Formula & Symmetry & Theory & Remark & Result & measured \\
\hline
manganese phosphorus trisulfide (MnPS$_3$) & R$\bar{3}$ & r²SCAN+rVV10 & - & band gap pressure coefficient -68.0 meV/GPa; computed dE_g/d ln V 1.73 eV; computed change in the smallest direct energy gap per unit volumetric strain 1.46 eV; log-log slope of magnetic moment versus volume 0.08; bulk modulus (K) 25.4 GPa & - \\
Ba$_8$SbP$_4$ & F$\bar{4}$3m & r²SCAN+rVV10 & - & band gap pressure coefficient 36.0 meV/GPa; computed dE_g/d ln V -0.73 eV; computed change in the smallest direct energy gap per unit volumetric strain -0.84 eV; log-log slope of magnetic moment versus volume 0.05; bulk modulus (K) 20.2 GPa & - \\
YMgCuP$_2$ & P3m1 & r²SCAN & - & band gap pressure coefficient 53.3 meV/GPa; computed dE_g/d ln V -3.83 eV; bulk modulus (K) 71.9 GPa & - \\
aluminum thiophosphate (AlPS$_4$) & P222 & r²SCAN+rVV10 & - & band gap pressure coefficient -24.2 meV/GPa; computed dE_g/d ln V 0.27 eV; computed change in the smallest direct energy gap per unit volumetric strain 0.81 eV; bulk modulus (K) 11.1 GPa & - \\
alpha-lithium hexahydroaluminate & - & r²SCAN & - & band gap pressure coefficient 13.0 meV/GPa; computed dE_g/d ln V -0.48 eV; computed change in the smallest direct energy gap per unit volumetric strain -0.89 eV; bulk modulus (K) 36.8 GPa & bulk modulus = 32 GPa (powder, synchrotron X-ray diffraction in a diamond anvil cell) \\
Y$_2$Cu$_2$O$_2$TeSe & P4mm & r²SCAN & - & band gap pressure coefficient 48.7 meV/GPa; computed dE_g/d ln V -4.13 eV; computed change in the smallest direct energy gap per unit volumetric strain -4.13 eV; bulk modulus (K) 84.7 GPa & - \\
3R-NbS2 & R3m & r²SCAN+rVV10 & - & band gap pressure coefficient -8.8 meV/GPa; computed dE_g/d ln V 0.33 eV; computed change in the smallest direct energy gap per unit volumetric strain 0.28 eV; log-log slope of magnetic moment versus volume 0.49; bulk modulus (K) 37.8 GPa & bulk modulus = 57 GPa (3-layer polytype, powder X-ray diffraction in a diamond anvil cell to 14 GPa) \\
C24H26Cl2N4O12 & P2/c & r²SCAN+rVV10 & - & band gap pressure coefficient -38.0 meV/GPa; computed dE_g/d ln V 0.60 eV; computed change in the smallest direct energy gap per unit volumetric strain 0.55 eV; bulk modulus (K) 15.7 GPa & - \\
polar lithium osmate & - & r²SCAN & - & band gap pressure coefficient -6.3 meV/GPa; computed dE_g/d ln V 1.07 eV; computed change in the smallest direct energy gap per unit volumetric strain 0.43 eV; log-log slope of magnetic moment versus volume 0.50; bulk modulus (K) 171 GPa & - \\
LiTlO$_2$ & I4$_1$/amd & r²SCAN & - & band gap pressure coefficient 9.7 meV/GPa; computed dE_g/d ln V -0.81 eV; computed change in the smallest direct energy gap per unit volumetric strain -1.81 eV; bulk modulus (K) 83.3 GPa & - \\
BaV$_2$O$_2$F$_8$ & P$\bar{1}$ & r²SCAN+rVV10 & - & band gap pressure coefficient -26.5 meV/GPa; computed dE_g/d ln V 0.96 eV; computed change in the smallest direct energy gap per unit volumetric strain 0.83 eV; bulk modulus (K) 36.1 GPa & - \\
C$_6$H$_{14}$N$_4$S$_2$ & P$\bar{1}$ & r²SCAN+rVV10 & - & band gap pressure coefficient -34.7 meV/GPa; computed dE_g/d ln V 0.41 eV; computed change in the smallest direct energy gap per unit volumetric strain 0.49 eV; bulk modulus (K) 11.7 GPa & - \\
monoclinic barium magnesium disilicate & - & r²SCAN & - & band gap pressure coefficient 60.4 meV/GPa; computed dE_g/d ln V -4.88 eV; computed change in the smallest direct energy gap per unit volumetric strain -5.10 eV; bulk modulus (K) 80.8 GPa & bulk modulus = 85 GPa (high-pressure synchrotron X-ray diffraction) \\
Pr$_3$NS$_3$ & Pnma & r²SCAN & 4f levels left out & band gap pressure coefficient -93.0 meV/GPa; computed dE_g/d ln V 4.90 eV; computed change in the smallest direct energy gap per unit volumetric strain 4.90 eV; bulk modulus (K) 52.7 GPa & - \\
C$_3$H$_9$ClN$_4$O$_7$ & P$\bar{1}$ & r²SCAN+rVV10 & - & band gap pressure coefficient 19.4 meV/GPa; computed dE_g/d ln V -0.33 eV; computed change in the smallest direct energy gap per unit volumetric strain -0.27 eV; bulk modulus (K) 17.0 GPa & - \\
V$_5$O$_{12}$ & C2 & r²SCAN+U & - & band gap pressure coefficient -23.5 meV/GPa; computed dE_g/d ln V 1.10 eV; computed change in the smallest direct energy gap per unit volumetric strain 0.60 eV; log-log slope of magnetic moment versus volume 0.30; bulk modulus (K) 47.0 GPa & - \\